Computed values

According to DFT-LDA, S_N (site 1 of 8) in monoclinic ordered Ge0.5Si2.5N4 (Pm) (site fraction 1/24) (remark: doubtful) has a ΔE_sub of 5.54 eV.

At the MEAM (force field) level, the (11-20) surface of CoFe (P-6m2) (8.7 Å film) shows a surface energy γ of 2.30 J m-2.

According to DFT (PBEsol), monoclinic Cd1 O6 Ta2 (C2/m) has an ε_∞ (isotropic average) of 4.540 and a n_avg (long-wavelength limit, mean over directions) of 2.131.

At the DFT (PBE) level, the (010) surface plane of orthorhombic ordered PdGe0.5Si0.5 (Pmc2_1) (12.5 Å thick film) shows a surface energy γ of 1.43 J m-2.

At the PBE+D3(BJ) level, WMoS2Se2 (Pm) shows an average spacing between neighboring layers of 6.182 Å.

According to PBE+D3(BJ), a sheet of Sn2PtS2Se4 (Cm) (1 layer) has a theoretical lowest direct bandgap of 1.206 eV.

At the rev-vdW-DF2 level, triclinic ordered PtSSe0.75Te0.25 (P1) shows a lattice parameter a of 3.715 Å, a b-axis length of 6.433 Å and a length of lattice vector c of 10.65 Å.

At the DFT (PBE) level, neutral V_Pt (next to 4 Cu and 8 Pt) in tetragonal Cu1 Pt1 (P4/mmm) (24 atoms per supercell) shows a density of electronic states g(E) within roughly 0.4 eV on either side of the Fermi level of 0.734 states/eV per atom.

Experiment gives NiSi (Pnma) a volume of 12.09 Å³/atom (diffraction). According to DFT (PBEsol), MnP-type NiSi (Pnma) has a cell volume per atom of 11.8 Å^3/atom.

According to PET-OMat-S (machine-learned potential), the (10-10) surface plane of NiAs-type CrSb (P6_3/mmc) (6.8 Å thick film) has a surface energy γ of 0.90 J m-2.

At the DFT (PBE) level, an atomically thin sheet of Cl2 F4 Zr3 (remark: doubtful: the cell and its end members may not have kept one structure) shows a mixing enthalpy ΔH_mix with respect to ZrCl2 and ZrF2 in the same 2D structure of -12.04 meV atom⁻¹.

According to PBE+D3(BJ), a sheet of WMoS3Se (Cm) (1 layer) (remark: doubtful) has an ionization potential of 5.81 eV.

At the PET-OMat-S+D3(BJ) (machine-learned potential) level, 1T-HfSe2 (P-3m1) shows a G_VRH of 28.85 GPa, a Hill-averaged Young's modulus of 69.67 GPa, a C11 of 123.1 GPa, a C12 of 27.23 GPa, a C13 of 11.38 GPa and a C33 of 49.79 GPa.

At the WC level, In_Sn in monoclinic Na6 S7 Sn2 (C2/c) (site fraction 1/4) shows a theoretical max. energy gap near E_F of 1.837 eV and a theoretical energy of the lowest unoccupied state relative to the highest occupied state of 0.000 eV.

At the r2SCAN meta-GGA level, In substituting for Sn (next to 2 Au and 4 Cu) in AuCu3Sn4 (P2/m) (1 in 16) (remark: doubtful: it includes the strain energy of another functional's geometry) shows a ΔE_sub of -0.21 eV.

In experiments on La1 Rb1 S2 (R-3m), the optical gap is 3.84 eV (at room temperature, from photoluminescence excitation spectra, on an Eu-doped single crystal). According to DFT (PBE), rhombohedral La1 Rb1 S2 (R-3m) (at a (0001) biaxial strain of -2%) has a theoretical max. energy gap near E_F of 2.566 eV and a theoretical energy of the lowest unoccupied state relative to the highest occupied state of 2.566 eV.

At the rev-vdW-DF2 level, an atomically thin sheet of tetragonal Cd1 Mo1 O6 Te1 (P-42_1m) (1-layer-thick film) shows an ionization potential of 8.24 eV.

Experiment gives ZnS (phase not stated) an electron affinity of 3.82 eV (300 K). At the LAK level, the (10-10) surface of wurtzite ZnS (P63mc) (16.7 Å film) shows a CBM depth below vacuum of 3.40 eV.

According to DFT (PBE), the (10-10) surface plane of hexagonal In1 La1 Pd2 (P6_3/mmc) (4.0 Å thick film) has a workfunction of 3.07 eV.

According to PBE+D3, orthorhombic Al2 B4 N5 P1 (C222) has a theoretical max. energy gap near E_F of 1.965 eV and a theoretical energy of the lowest unoccupied state relative to the highest occupied state of 1.965 eV.

At the r2SCAN meta-GGA level, the (010) surface plane of orthorhombic Cu2 Ni1 (Immm) (7.0 Å thick film) shows a density of electronic states g(E) within roughly 0.2 eV on either side of the Fermi level of 0.787 states/eV per atom.

According to PBE+D3(BJ), As substituting for S (site 2 of 3) in Zr2S3Se (P3m1) (1 in 12) has a ΔE_sub of 2.19 eV.

At the WC level, the (11-20) surface plane of rhombohedral C1 In2 Te1 (R3m) (5.9 Å thick film) shows a CBM depth below vacuum of 4.20 eV.

According to SCAN, rhombohedral Al6 Ga1 O12 V1 (R3) has a maximum spin magnetic moment on a single atom of 1.822 μ_B.